Simulation summary

At the vdW-DF-cx level, cubic barium zirconate shows a polycrystalline shear modulus G of 99.1 GPa, a Young's modulus of a randomly oriented polycrystal of 247 GPa, a ν_iso of 0.246, an elastic stiffness constant C11 of 323 GPa, an elastic stiffness constant C12 of 81.3 GPa and an elastic stiffness constant C13 of 81.3 GPa. In the lab, it shows a shear modulus of 97.2 GPa (polycrystal, 96% dense, 298 K), a Young's modulus of 243 GPa and a Poisson's ratio of 0.237 (polycrystal, 96% dense, 298 K).

At the PBE+D3 level, tetragonal WSi2 (I4/mmm) shows a formation energy of -0.47 eV atom⁻¹. In experiments on it, the formation enthalpy is -22.2 kcal/mol (298 K).

According to r2SCAN+rVV10, AlO(OH) (Pmn21) has a B_0 of 180 GPa. As measured, it has a bulk modulus of 162.9 GPa (single crystal, Brillouin scattering).

At the rev-vdW-DF2 level, R-phase bismuth ferrite shows a theoretical E_gap of 0.92 eV.

At the B3LYP level, chalcopyrite silver gallium sulfide (I4̄2d) shows an a of 5.863 Å and a lattice parameter c of 10.644 Å. When it is measured, a = 5.755 Å.

At the HSEsol level, A15 triniobium aluminide (Pm3̄n) shows an a of 5.128 Å. Measurements on it find a = 5.197 Å.

At the GGA-PBEsol level, MoF₅ (molybdenum pentafluoride) (C2/m) (remark: it relaxed far from the starting structure) shows a volume per atom of 19.1 Å³ per atom. Measurements on it find a volume of 14.65 Å³/atom (diffraction).

According to SCAN, Sm2Ti2O5S2 (I4/mmm) has a formation energy of -3.21 eV atom⁻¹.

According to HSE, BaCuB₂O₅ (C2) (based on the r²SCAN + U crystal structure) (remark: on the structure from r²SCAN+U, of the electrons alone, at long wavelengths) has a RI of 1.71 and an optical anisotropy Δn of 0.181.

According to r2SCAN+rVV10, Sr₂SnSe₅ (P2₁2₁2) has a volume per atom of 27.0 Å³ per atom. In experiments on Sr2SnSe5 (P21212), the volume is 26.77 Å³/atom (293 K, diffraction).

At the an optimally tuned hybrid with spin-orbit coupling level, tetragonal CsPb₂Br₅ (lattice parameters and atomic positions from r2SCAN+rVV10) shows a theoretical minimum direct band gap of 4.36 eV.

At the GGA-PBE level, triclinic thallium antimony sulfide (remark: of the electrons alone, at long wavelengths) shows a RI of 2.97 and an optical anisotropy Δn of 0.710.

According to HSE, wurtzite BeO (P63mc) has an ε_∞ of 2.93. As measured, BeO (P63mc) has an electronic permittivity of 3 (alpha, 300 K, approximate).

At the PBE0 level, Pd₃P₂S₈ (palladium thiophosphate) (P3̄m1) (lattice parameters and atomic positions from r2SCAN+rVV10) shows a theoretical minimum direct band gap of 3.51 eV.

According to PBE0, Zn₃In₂S₆ (P3m1) has a theoretical minimum direct band gap of 1.39 eV. In the lab, it shows a band gap of 2.8 eV (optical absorption).

At the vdW-DF-cx level, YFe3 (R-3m) shows a spin moment per Y atom of 0.25 Bohr magnetons and a spin moment per Fe atom of 2.06 Bohr magnetons. As measured, it has an ordered moment of 1.77 μB (polycrystal, for Fe, 2 K, mean over Fe sites).

At the RPBE level, La₂O₂Te (lanthanum oxytelluride) (I4/mmm) shows a volume per atom of 23.3 Å³ per atom. Experiment gives La2O2Te (I4/mmm) a volume of 22.13 Å³/atom (diffraction).

At the revTPSS level, Bi2I4O13 (P212121) shows a volume per atom of 15.9 Å³ per atom. Experiment gives it a volume of 15.62 Å³/atom (163 K, diffraction).

According to GGA-PBEsol, Cs₂HfF₆ (cesium hexafluorohafnate) (P3̄m1) has a formation energy of -3.45 eV atom⁻¹.

According to vdW-DF-cx, RbSn₂Br₅ (I4/mcm) has a volume per atom of 31.2 Å³ per atom.

According to HSEsol, K2Cd(CN)4 (Fd-3m) has an elastic stiffness constant C33 of 22.0 GPa, an elastic stiffness constant C44 of 2.9 GPa and an elastic stiffness constant C66 of 2.9 GPa.

At the SCAN level, cubic SrF2 (Fm-3m) shows an a of 5.758 Å. Measurements on it find a = 5.78 Å.

According to SCAN, fluorite cadmium fluoride has a formation energy of -2.48 eV atom⁻¹. When it is measured, the formation enthalpy is -700.4 kJ/mol (298 K, fluorine bomb calorimetry).

At the HSE06+D3 level, BaFe12O19 (P63/mmc) (remark: D3 may have made this false) shows a formation energy of -1.88 eV atom⁻¹.